Computed values

[MACE-MPA-0 (machine-learned potential)] Mg2AsBr (R3m) (remark: without LO-TO splitting): highest zone-center phonon = 332 cm-1
[SevenNet-0 (machine-learned potential)] monoclinic zirconium molybdate (C2/c), uniaxially strained by +2% along [100]: volume = 14 Å³/atom [experiment: unstrained ZrMo2O8 (C2/c): volume = 13.00 Å³/atom (diffraction)]
[PBE] rutile TiO2 (P42/mnm) (remark: doubtful: it includes the strain energy of another functional's geometry): energy relative to the C2/m structure = 36.55 meV/atom
[PET-OMAD-S (machine-learned potential)] GaInN₂ (gallium indium nitride) (R-3m): formation energy = 0.0 eV/atom
[LDA] ZrPtSe₄ (zirconium platinum selenide) (P2/m): calculated band gap = 0.0 eV
[PBE] YNi2B2C (I4/mmm), at 10 GPa: density of states within about 0.2 eV of the Fermi level = 0.471 states/eV per atom
[PET-MAD-S 1.6 (machine-learned potential)] HfTiNb₂N₄ (hafnium titanium niobium nitride) (P2/m) (remark: without LO-TO splitting): highest zone-center phonon = 579 cm-1
[PET-OMAD-S (machine-learned potential)] In₅P₃AsSb (R3m): volume = 28 Å³/atom
[PBEsol] CuSbS₂ (copper antimony disulfide) (Amm2): volume = 18 Å³/atom [experiment: CuSbS2 (Pnma): volume = 20.69 Å³/atom (diffraction)]
[PET-OMat-S (machine-learned potential)] CuNiCl₄ (copper nickel chloride) (Cmmm) (remark: doubtful: it relaxed to a cell whose proportions differ from the given one's by over 8%): lowest optical phonon at the zone centre (negative if imaginary) = 30.44 cm⁻¹
[PBE] Ir3O4 (Fd-3m): magnetic moment = 0.0 μB/atom
[MACE-MPA-0 (machine-learned potential)] Ag4GaAl7 (R3m): lowest optical phonon at the zone centre (negative if imaginary) = 28.26 cm⁻¹
[LDA] SnGe₄Si₇ (Cm) (remark: doubtful: it includes the strain energy of another functional's geometry): formation energy = 0.1 eV/atom
[rev-vdW-DF2] 1T-tungsten disulphide: density = 7.699 g/cm³, mean distance to the nearest neighbour = 2.430 Å, lattice constant a = 3.198 Å, lattice constant c = 6.038 Å, shortest distance from W to another atom = 2.430 Å [experiment: WS2 (P63/mmc): density = 7.725 g/cm³ (single crystal, X-ray density, X-ray diffraction)]
[MACE-MPA-0 (machine-learned potential)] orthorhombic LaScO3 (Pnma), +4.5% uniaxial strain along [100]: energy relative to the unstrained cell = 14.99 meV/atom, uniaxial stress, positive in tension = 8.013 GPa
[PBEsol] SrHfMo₂P₆ (strontium hafnium molybdenum phosphide) (Pma2), under biaxial strain of +1% in the (001) plane: volume = 18 Å³/atom
[LDA] GaAlN₂ (gallium aluminum nitride) (P3m1), P3m1 ordering, 12% unlike pairs: calculated band gap = 2.5 eV
[EAM (force field)] α-zirconium: volume = 23 Å³/atom [experiment: volume = 23.28 Å³/atom (diffraction)]
[PBEsol] Mg₂Co₃Pd₃C₂ (magnesium cobalt palladium carbide) (P-4m2): density of states within about 0.2 eV of the Fermi level = 0.572 states/eV per atom
[Stillinger-Weber (force field)] Hg₂ZnTe₃ (mercury zinc telluride) (I-4m2): shear modulus (Hill average) = 15.85 GPa, Young's modulus (Hill average) = 42.62 GPa, elastic constant C11 = 72.33 GPa, elastic constant C12 = 29.73 GPa, elastic constant C13 = 36.44 GPa, elastic constant C33 = 61.07 GPa
[PBE] HfNiSi₂ (hafnium nickel silicide) (Pmn2₁): calculated band gap = 0.0 eV
[PET-OMat-S (machine-learned potential)] InGaAs₂ (indium gallium arsenide) (P3m1), under biaxial strain of -3% in the (10-10) plane: lowest optical phonon at the zone centre (negative if imaginary) = 37.88 cm⁻¹
[PBE] AuSn₈Sb (gold tin antimonide) (C222), under biaxial strain of +1.5% in the (001) plane, other dimensions fixed: density of states within about 0.2 eV of the Fermi level = 0.499 states/eV per atom, energy relative to the unstrained cell = 3.903 meV/atom, mean in-plane stress, positive in tension = 1.419 GPa
[PBE] MgO (magnesia): hole mass (harmonic mean over directions) = 0.863 m_e